Crystal	Symmetry	Method	Remark	Result	lab value
tetragonal AgAs2Nd	P4/nmm	PBE	-	formation energy per atom -0.77 eV/atom	-
tetragonal Cu4NiO5	I4/m	r²SCAN	-	largest local moment 1.47 μ_B; spontaneous magnetization 0.00 T; ferromagnetic stabilization energy relative to the lowest competing magnetic order -53 meV per magnetic atom	-
tetragonal Li3O4V	I-42m	r²SCAN	-	position of the strongest Raman peak above 50 cm⁻¹ 839 1/cm; scattering efficiency S of the strongest band at Raman shifts above 50 cm⁻¹ 172.3 10⁻⁹ per cm and steradian; combined scattering efficiency of all Raman peaks above 50 cm⁻¹ (longitudinal optical phonons omitted) 334.4 10⁻⁹ per cm and steradian; contribution of the strongest Raman mode to the total peak area above 50 cm⁻¹ (without longitudinal optical modes) 52 %; maximum phonon frequency ω_max at the Gamma point (no NAC) 839 1/cm	Li3O4V (Pmn21): highest zone-centre phonon = 884 cm⁻¹ (powder, infrared absorption)
orthorhombic Cl3K2Tl	Cmmm	PBE0	-	calculated bandgap 5.34 eV	-
triclinic Ag2Cd3Cs3F12	P1	PBE	-	largest local moment 0.50 μ_B; spontaneous magnetization 0.00 T; ferromagnetic stabilization energy relative to the lowest competing magnetic order -5 meV per magnetic atom	-
monoclinic ClCr2F5	C2	r²SCAN+U	-	magnetization M 0.00 μB/atom	-
rhombohedral Hg2MoSe2	R3m	HSE06 with spin-orbit coupling	-	Eg,dir − Eg (HSE06+SOC) 0.57 eV; SOC-induced band gap narrowing (HSE06) 0.15 eV	-
CsZnF3	Pm-3m	r²SCAN	-	crystallographic density Dx 5.65 g/cc; E_hull (compound itself excluded from the hull) 34 meV/atom; cohesive energy Ec 3.71 eV/atom	-
hexagonal AsPtU	P6_3mc	r²SCAN	-	mean atomic volume 21.1 Å3/atom	-
hexagonal C2GdNb	P6_3/mmc	r²SCAN	-	largest local moment 7.03 μ_B; spontaneous magnetization 1.50 T; abs(P(EF)) 0.0 %; ferromagnetic stabilization energy relative to the lowest competing magnetic order 18.5 meV per magnetic atom	-
orthorhombic MnO6Ta2Th	Imm2	r²SCAN+U	-	formation energy per atom -2.98 eV/atom	-
monoclinic HMnO2	C2/c	r²SCAN+U	the magnetic order is undecided	largest local moment 3.41 μ_B; spontaneous magnetization 1.17 T; ferromagnetic stabilization energy relative to the lowest competing magnetic order 0.1 meV per magnetic atom	-